First-principles data

DFT (PBE) run on BeZnO2 (space group P3m1) finished: unit cell dimension a = 2.967 Å, cell parameter along the c axis = 5.010 Å, theoretical density = 4.626 g cm⁻³, mean nearest-neighbour (NN) spacing = 1.732 Å, shortest interatomic distance = 1.596 Å
DFT (PBEsol) run on Ge3Si7 (space group Imm2), As substituting for Si (site 2 of 4), 7.14% As finished: unit cell dimension a = 3.934 Å, lattice parameter b = 19.42 Å, cell parameter along the c axis = 5.497 Å, average bond length at the dopant site (4 nearest neighbors) = 2.472 Å, ΔV_atom/V_atom = 0.492 %
DFT (PBE) run on Co3NiSiGe (space group Pm), Pd replacing Co (PdCo) (next to 5 Co, 2 Ge, 3 Ni and 3 Si), Pd doping level: 8.33% finished: unit cell dimension a = 5.079 Å, lattice parameter b = 3.777 Å, cell parameter along the c axis = 7.185 Å, average bond length at the dopant site (13 nearest neighbors) = 2.637 Å, ΔV_atom/V_atom = 2.298 %
DFT (PBEsol) run on KMgScN2 (space group P-4m2) finished: unit cell dimension a = 3.898 Å, cell parameter along the c axis = 6.204 Å
DFT (PBE) run on Li2CuGe (space group F-43m) finished: unit cell dimension a = 5.963 Å, theoretical density = 4.702 g cm⁻³, mean nearest-neighbour (NN) spacing = 2.582 Å, shortest interatomic distance = 2.582 Å
DFT (PBEsol) run on ordered BeZn2S1.5Se1.5 (space group Cm) finished: unit cell dimension a = 16.43 Å, lattice parameter b = 3.765 Å, cell parameter along the c axis = 7.542 Å, theoretical density = 4.480 g cm⁻³, mean nearest-neighbour (NN) spacing = 2.238 Å, conventional unit cell angle β = 103.3 °
DFT (PBEsol) run on CeCo2Si2 (cerium cobalt silicide) (space group I4/mmm) finished: unit cell dimension a = 3.881 Å, cell parameter along the c axis = 9.727 Å, theoretical density = 7.120 g cm⁻³, mean nearest-neighbour (NN) spacing = 2.416 Å, shortest interatomic distance = 2.265 Å; vs expt.: a = 3.96, c = 9.78 Å (diffraction)
DFT (r2SCAN) run on LuAlO3 (lutetium aluminum oxide) (space group R3c) finished: unit cell dimension a = 5.223 Å, cell parameter along the c axis = 12.68 Å
DFT (PBE) run on WSiC2 (space group R3m), Cr replacing W (CrW), site fraction 1/7 finished: unit cell dimension a = 3.111 Å, cell parameter along the c axis = 16.71 Å, average bond length at the dopant site (4 nearest neighbors) = 2.017 Å, ΔV_atom/V_atom = -0.901 %
DFT (PBE) run on ordered Sn0.25Si0.25Ge0.5 (space group P3m1) finished: unit cell dimension a = 4.177 Å, cell parameter along the c axis = 20.49 Å
DFT (PBEsol) run on NbPO5 (space group P4/nmm), As substituting for P, 1 in 4 finished: unit cell dimension a = 6.505 Å, cell parameter along the c axis = 4.057 Å, average bond length at the dopant site (4 nearest neighbors) = 1.685 Å, ΔV_atom/V_atom = 1.800 %
PBE+D3(BJ) run on 1T-HfSe2, P replacing Se (PSe), P doping level: 5.56% finished: unit cell dimension a = 3.706 Å, cell parameter along the c axis = 6.074 Å, average bond length at the dopant site (3 nearest neighbors) = 2.527 Å, ΔV_atom/V_atom = -0.932 %
DFT (PBE) run on ordered Sc0.5In0.25Ga0.25N (space group P2/m), Zn replacing Ga (ZnGa), site fraction 1/4 finished: unit cell dimension a = 5.440 Å, lattice parameter b = 3.234 Å, cell parameter along the c axis = 5.581 Å, average bond length at the dopant site (6 nearest neighbors) = 2.310 Å, ΔV_atom/V_atom = 0.465 %
DFT (PBEsol) run on intermetallic FeCoPtNi (space group Pmmm) finished: unit cell dimension a = 3.588 Å, lattice parameter b = 3.610 Å, cell parameter along the c axis = 3.687 Å
DFT (PBEsol) run on beta-CoAl finished: unit cell dimension a = 2.830 Å, theoretical density = 6.295 g cm⁻³, mean nearest-neighbour (NN) spacing = 2.451 Å, average distance from Al to its 8 nearest neighbors = 2.451 Å; vs expt.: a = 2.862 Å (CsCl type), density = 6.04 g/cm³
DFT (PBE) run on Zr2TiNbN4 (zirconium titanium niobium nitride) (space group C2/m) finished: unit cell dimension a = 10.41 Å, lattice parameter b = 3.162 Å, cell parameter along the c axis = 5.506 Å, theoretical density = 7.065 g cm⁻³, mean nearest-neighbour (NN) spacing = 2.198 Å, conventional unit cell angle β = 100.4 °
DFT (PBEsol) run on TiTaC (titanium tantalum carbide) (space group Imma) finished: unit cell dimension a = 6.165 Å, lattice parameter b = 6.197 Å, cell parameter along the c axis = 8.283 Å
DFT (PBEsol) run on ZrMoCS (space group P-6m2) finished: unit cell dimension a = 3.309 Å, cell parameter along the c axis = 11.59 Å
DFT (PBEsol) run on γ-Ge3N4, Al replacing Ge (AlGe) (4-fold site), site fraction 1/12 finished: unit cell dimension a = 8.254 Å, average bond length at the dopant site (4 nearest neighbors) = 1.912 Å, ΔV_atom/V_atom = 0.199 %
DFT (r2SCAN) run on ScBC (space group P63/mmc) finished: unit cell dimension a = 2.913 Å, cell parameter along the c axis = 7.339 Å, theoretical density = 4.173 g cm⁻³, mean nearest-neighbour (NN) spacing = 1.951 Å, shortest interatomic distance = 1.682 Å
DFT (PBE) run on MgLa2TiO6 (space group P21/c) finished: unit cell dimension a = 5.580 Å, lattice parameter b = 5.653 Å, cell parameter along the c axis = 9.678 Å, theoretical density = 5.932 g cm⁻³, mean nearest-neighbour (NN) spacing = 2.076 Å, conventional unit cell angle β = 125.1 °; vs expt.: a = 5.564 Å (powder XRD, on the paper's own axes)
DFT (PBEsol) run on ordered In0.5Ga0.5AlO3 (space group R3), Sn replacing In (SnIn), site fraction 1/4 finished: unit cell dimension a = 5.024 Å, cell parameter along the c axis = 13.59 Å, average bond length at the dopant site (6 nearest neighbors) = 2.208 Å, ΔV_atom/V_atom = 0.828 %
DFT (LDA) run on 24R-SiC (space group R3m), As replacing C (AsC) (site 3 of 8), As doping level: 4.17% finished: unit cell dimension a = 3.096 Å, cell parameter along the c axis = 60.81 Å, average bond length at the dopant site (4 nearest neighbors) = 2.216 Å, ΔV_atom/V_atom = 2.948 %
DFT (PBEsol) run on Mn2AlB2 MAB phase finished: unit cell dimension a = 2.870 Å, lattice parameter b = 10.99 Å, cell parameter along the c axis = 2.798 Å; vs expt.: a = 2.92, b = 11.08, c = 2.89 Å (diffraction, on the paper's own axes)